Calculated properties

Within Boltzmann equation in r²SCAN, Gd4CaO7 [P-1, #2] is found to have an off-diagonal fraction κ_OD/κ_L at 300 K (BTE, r2SCAN) of 20.95 % and an average relative linewidth ⟨Γ/ω⟩ at 300 K from the r2SCAN phonon Boltzmann equation of 2.69 %.
Within Boltzmann equation in r²SCAN, GaCsS2-mC16 [C2/c, #15] is found to have an off-diagonal fraction κ_OD/κ_L at 300 K (BTE, r2SCAN) of 6.00 %, a κ_L,max/κ_L,min at 300 K (r2SCAN, BTE) of 7.76, a 300 K lattice thermal conductivity (LTC) in the lowest-κ direction from r2SCAN Boltzmann transport calculations of 0.46 W/m·K, an average relative linewidth ⟨Γ/ω⟩ at 300 K from the r2SCAN phonon Boltzmann equation of 4.80 % and a lattice thermal conductivity (κ_xx + κ_yy + κ_zz)/3 at 300 K (r2SCAN, BTE) of 1.50 W/m·K.
Within Boltzmann equation in r²SCAN+rVV10, olivine-type calcium orthogermanate is found to have an off-diagonal fraction κ_OD/κ_L at 300 K (BTE, r2SCAN) of 4.94 %, a κ_L,max/κ_L,min at 300 K (r2SCAN, BTE) of 1.57, a 300 K lattice thermal conductivity (LTC) in the lowest-κ direction from r2SCAN Boltzmann transport calculations of 5.57 W/m·K, an average relative linewidth ⟨Γ/ω⟩ at 300 K from the r2SCAN phonon Boltzmann equation of 1.48 % and an average lattice thermal conductivity at 300 K (r2SCAN+rVV10) of 7.7 W/m·K. As measured, Ca2GeO4 (cunyite, Pnma) has a thermal conductivity of 0.03 W/(cm K), or 3 W/(m K) (298 K, Cr4+-doped laser crystal).
Ga4CdSb4S [R3m, #160] was studied in Boltzmann equation in r²SCAN+rVV10, where its off-diagonal fraction κ_OD/κ_L at 300 K (BTE, r2SCAN) equals 0.67 %, its κ_L,max/κ_L,min at 300 K (r2SCAN, BTE) equals 1.51, its smallest principal value of the lattice thermal conductivity tensor at 300 K from r²SCAN with van der Waals interactions equals 9.49 W/m·K, its average relative linewidth ⟨Γ/ω⟩ at 300 K from the r2SCAN phonon Boltzmann equation equals 0.80 % and its lattice thermal conductivity (κ_xx + κ_yy + κ_zz)/3 at 300 K (r2SCAN, BTE) equals 12.70 W/m·K.
Within Boltzmann equation in r²SCAN, alpha-ZnP2 [P43212] is found to have an off-diagonal fraction κ_OD/κ_L at 300 K (BTE, r2SCAN) of 1.00 %, a κ_L,max/κ_L,min at 300 K (r2SCAN, BTE) of 1.14, a 300 K lattice thermal conductivity (LTC) in the lowest-κ direction from r2SCAN Boltzmann transport calculations of 17.91 W/m·K, an average relative linewidth ⟨Γ/ω⟩ at 300 K from the r2SCAN phonon Boltzmann equation of 0.70 %, a lattice thermal conductivity (κ_xx + κ_yy + κ_zz)/3 at 300 K (r2SCAN, BTE) of 19.63 W/m·K and a r²SCAN κ_l,avg at T = 300 K and grain size d = 20 nm of 2.31 W/m·K. Experimentally, ZnP2 (P43212) has a thermal conductivity of 14 W/(m K) (single crystal, 300 K).
zinc-blende beryllium polonide was studied in Boltzmann equation in r²SCAN, where its off-diagonal fraction κ_OD/κ_L at 300 K (BTE, r2SCAN) equals 0.00 %, its κ_L,max/κ_L,min at 300 K (r2SCAN, BTE) equals 1.00, its 300 K lattice thermal conductivity (LTC) in the lowest-κ direction from r2SCAN Boltzmann transport calculations equals 49.22 W/m·K, its average relative linewidth ⟨Γ/ω⟩ at 300 K from the r2SCAN phonon Boltzmann equation equals 0.60 % and its κ_l,avg at T = 300 K (r²SCAN) equals 49.0 W/m·K.
SnPbS2 [Pmc2_1, #26] was studied in Boltzmann equation in r²SCAN+rVV10, where its off-diagonal fraction κ_OD/κ_L at 300 K (BTE, r2SCAN) equals 7.31 %, its κ_L,max/κ_L,min at 300 K (r2SCAN, BTE) equals 2.21, its 300 K lattice thermal conductivity (LTC) in the lowest-κ direction from r2SCAN Boltzmann transport calculations equals 1.03 W/m·K, its average relative linewidth ⟨Γ/ω⟩ at 300 K from the r2SCAN phonon Boltzmann equation equals 3.22 % and its lattice thermal conductivity (κ_xx + κ_yy + κ_zz)/3 at 300 K (r2SCAN, BTE) equals 1.60 W/m·K. As measured, SnPbS2 (alloy, Pnma) has a thermal conductivity of 0.4 W/(m K) (95% dense, 295 K, laser flash).
Within Boltzmann equation in r²SCAN, yttrium sulfide (Y2S3) [C2/m, #12] is found to have an off-diagonal fraction κ_OD/κ_L at 300 K (BTE, r2SCAN) of 4.68 %, a r2SCAN anisotropy ratio (max/min) of the lattice thermal conductivity κ_L at 300 K of 4.25, a minimum over directions of the r2SCAN lattice thermal conductivity (LTC) at 300 K of 1.25 W/m·K, a mean relative phonon linewidth at 300 K (r2SCAN) of 1.9 % and a lattice thermal conductivity (κ_xx + κ_yy + κ_zz)/3 at 300 K (r2SCAN, BTE) of 3.13 W/m·K.
MgB4 [Pnma] was studied in Boltzmann equation in r²SCAN, where its off-diagonal fraction κ_OD/κ_L at 300 K (BTE, r2SCAN) equals 4.35 %, its κ_L,max/κ_L,min at 300 K (r2SCAN, BTE) equals 1.68, its 300 K lattice thermal conductivity (LTC) in the lowest-κ direction from r2SCAN Boltzmann transport calculations equals 10.03 W/m·K, its mean relative phonon linewidth at 300 K (r2SCAN) equals 1.1 % and its κ_l,avg at T = 300 K (r²SCAN) equals 12.98 W/m·K.
PbSb2O6-type calcium metaantimonate was studied in Boltzmann equation in r²SCAN, where its off-diagonal fraction κ_OD/κ_L at 300 K (BTE, r2SCAN) equals 1.65 %, its κ_L,max/κ_L,min at 300 K (r2SCAN, BTE) equals 2.72, its 300 K lattice thermal conductivity (LTC) in the lowest-κ direction from r2SCAN Boltzmann transport calculations equals 6.12 W/m·K, its average relative linewidth ⟨Γ/ω⟩ at 300 K from the r2SCAN phonon Boltzmann equation equals 0.85 % and its κ_l,avg at T = 300 K (r²SCAN) equals 13.15 W/m·K.
BeCdTe2 [I-42d, #122] was studied in Boltzmann equation in r²SCAN, where its off-diagonal fraction κ_OD/κ_L at 300 K (BTE, r2SCAN) equals 1.50 %, its κ_L,max/κ_L,min at 300 K (r2SCAN, BTE) equals 1.15, its 300 K lattice thermal conductivity (LTC) in the lowest-κ direction from r2SCAN Boltzmann transport calculations equals 5.84 W/m·K, its average relative linewidth ⟨Γ/ω⟩ at 300 K from the r2SCAN phonon Boltzmann equation equals 0.84 % and its lattice thermal conductivity (κ_xx + κ_yy + κ_zz)/3 at 300 K (r2SCAN, BTE) equals 6.44 W/m·K.
Within Boltzmann equation in r²SCAN, AlSiP [R3m, #160] is found to have an off-diagonal fraction κ_OD/κ_L at 300 K (BTE, r2SCAN) of 0.12 %, a κ_L,max/κ_L,min at 300 K (r2SCAN, BTE) of 1.31, a 300 K lattice thermal conductivity (LTC) in the lowest-κ direction from r2SCAN Boltzmann transport calculations of 68.78 W/m·K, an average relative linewidth ⟨Γ/ω⟩ at 300 K from the r2SCAN phonon Boltzmann equation of 0.30 % and a κ_l,avg at T = 300 K (r²SCAN) of 83.02 W/m·K.
defect-spinel aluminum sulfide was studied in Boltzmann equation in r²SCAN, where its off-diagonal fraction κ_OD/κ_L at 300 K (BTE, r2SCAN) equals 10.06 %, its κ_L,max/κ_L,min at 300 K (r2SCAN, BTE) equals 1.06, its 300 K lattice thermal conductivity (LTC) in the lowest-κ direction from r2SCAN Boltzmann transport calculations equals 5.82 W/m·K, its average relative linewidth ⟨Γ/ω⟩ at 300 K from the r2SCAN phonon Boltzmann equation equals 1.51 %, its lattice thermal conductivity (κ_xx + κ_yy + κ_zz)/3 at 300 K (r2SCAN, BTE) equals 6.05 W/m·K and its r²SCAN κ_l,avg at T = 300 K and grain size d = 20 nm equals 2.27 W/m·K.
BaP8 [P-1, #2] was studied in Boltzmann equation in r²SCAN, where its off-diagonal fraction κ_OD/κ_L at 300 K (BTE, r2SCAN) equals 3.64 %, its κ_L,max/κ_L,min at 300 K (r2SCAN, BTE) equals 1.77, its 300 K lattice thermal conductivity (LTC) in the lowest-κ direction from r2SCAN Boltzmann transport calculations equals 2.58 W/m·K, its average relative linewidth ⟨Γ/ω⟩ at 300 K from the r2SCAN phonon Boltzmann equation equals 0.92 % and its lattice thermal conductivity (κ_xx + κ_yy + κ_zz)/3 at 300 K (r2SCAN, BTE) equals 3.42 W/m·K.
orthorhombic distrontium silicide was studied in Boltzmann equation in r²SCAN, where its off-diagonal fraction κ_OD/κ_L at 300 K (BTE, r2SCAN) equals 8.79 %, its r2SCAN anisotropy ratio (max/min) of the lattice thermal conductivity κ_L at 300 K equals 1.19, its minimum over directions of the r2SCAN lattice thermal conductivity (LTC) at 300 K equals 1.39 W/m·K, its mean relative phonon linewidth at 300 K (r2SCAN) equals 2.2 % and its lattice thermal conductivity (κ_xx + κ_yy + κ_zz)/3 at 300 K (r2SCAN, BTE) equals 1.52 W/m·K.
Within Boltzmann equation in r²SCAN, Cd6PtO8 [Fm-3m] is found to have an off-diagonal fraction κ_OD/κ_L at 300 K (BTE, r2SCAN) of 6.98 %, a κ_L,max/κ_L,min at 300 K (r2SCAN, BTE) of 1.00, a 300 K lattice thermal conductivity (LTC) in the lowest-κ direction from r2SCAN Boltzmann transport calculations of 5.29 W/m·K, an average relative linewidth ⟨Γ/ω⟩ at 300 K from the r2SCAN phonon Boltzmann equation of 3.88 % and a κ_l,avg at T = 300 K (r²SCAN) of 5.29 W/m·K.